Benchmark for UAu2Si2 (I4/mmm)

Band gap. Calculations give 0.00 eV with HISS, 0.00 eV with r2SCAN, 0.00 eV with v2-sregTM, 0.00 eV with PBEsol+SOC, 0.00 eV with PBEsol, 0.00 eV with HSE06, 0.00 eV with optB88-vdW, 0.00 eV with LDA and 0.00 eV with PBE. Experiment gives 0 eV (a metal, no gap).

Lattice constant a. Calculations give 4.136 Å with PBEsol. Experiment gives 4.223 Å (293 K, X-ray powder diffraction), 4.2 Å (tetragonal ThCr2Si2 type, single crystal, 30 K, single-crystal neutron diffraction), 4.213 Å (single crystal, 295 K, single-crystal X-ray diffraction) and 4.229 Å (ThCr2Si2 type, annealed at 500 C, X-ray powder diffraction).

Lattice constant c. Calculations give 10.38 Å with PBEsol. Experiment gives 10.274 Å (ThCr2Si2 type, annealed at 800 C, X-ray powder diffraction), 10.31 Å (single crystal, 295 K, single-crystal X-ray diffraction), 10.29 Å (ThCr2Si2 type) and 10.25 Å (ThCr2Si2 type, annealed at 500 C, X-ray powder diffraction).